When a sheet of In2SbCl is calculated with HSE06 hybrid DFT (remark: doubtful), the electron affinity (EA) is 3.75 eV. When layered alpha-lithium aluminum oxide (+1.2% (0001) biaxial strain) is calculated with DFT (PBE) (remark: without LO-TO splitting), the maximum zone-center phonon frequency (no LO-TO splitting) is 690 cm-1. We ran PET-OMAD-S (machine-learned potential) on Ga5PSb4 (space group R3m) and found that its minimum optical phonon frequency ω_min at the Γ point (imaginary modes negative) is 32.00 cm-1. We ran DFT (PBEsol) on ZrHfO4 (space group Cmmm) (remark: doubtful) and found that its bulk modulus is 220 GPa. We ran HSE06 hybrid DFT on a 2D form of Ge2SSe and found that its calculated smallest valence-to-conduction band gap at the same k-point is 1.951 eV. When Ni4LuP2 (space group P42/mnm, #136) (+0.75% (100) biaxial strain) is calculated with DFT (PBEsol), the density of electronic states g(E) within roughly 0.4 eV on either side of the Fermi level is 0.679 states/eV per atom, the energy difference ΔE with respect to the unstrained lattice is 1.203 meV atom⁻¹ and the average in-plane stress (tensile positive) is 2.138 GPa. We ran DFT (PBE) on SnGe3Se4 (space group Pm) and found that its hole effective mass mh* harmonically averaged over directions is 0.414 m₀. We ran SevenNet-l3i5 (machine-learned potential) on TaTiHfN3 (space group P3m1, #156) and found that its isotropic shear modulus μ (Hill approximation) is 84.91 GPa, its Hill Young's modulus EH is 230.7 GPa, its stiffness matrix element C11 is 389.3 GPa, its stiffness matrix element C12 is 217.7 GPa, its stiffness matrix element C13 is 228.3 GPa and its stiffness matrix element C33 is 324.2 GPa. We ran rVV10 on alpha′-InAg3 and found that its cell volume per atom is 19.4 Å³ per atom. In the lab, InAg3 (Pm-3m) shows a volume of 17.79 Å³/atom (diffraction). We ran DFT (PBEsol) on ZnCdSe2 (space group R3m, #160) and found that its lattice parameter a is 4.127 angstrom, its c-axis lattice parameter is 20.41 angstrom, its calculated density is 5.555 g cm⁻³ and its mean NN distance is 2.488 angstrom. We ran HSE06 hybrid DFT on AuYNa2Cl6 (space group Fm-3m, #225) (at 4 gigapascals) and found that its calculated electronic band gap is 2.97 eV. When Al2InSc3N6 (space group Cm, #8) is calculated with SevenNet-l3i5 (machine-learned potential), the isotropic shear modulus μ (Hill approximation) is 89.83 GPa, the Hill Young's modulus EH is 233.1 GPa, the Hill-averaged Poisson ratio is 0.298, the longitudinal sound velocity vl (polycrystalline) is 7.925 km/s, the vt (polycrystal) is 4.254 km/s and the θD^el is 639.6 K.